Q: What does hybrid DFT (HSE06) give for a 2D sheet of ordered MgBr0.5Cl1.5 in C2/m (2L)?
A: The calculated band gap is 6.76 eV.

Task: estimate the DFT (PBE) result for monoclinic CoGe(100) surface in C2/m (17.0 Å thick film).
Answer: calculated band gap 0.00 eV
Experimentally, bulk CoGe (P213) has a band gap of 0 eV (metallic, no gap).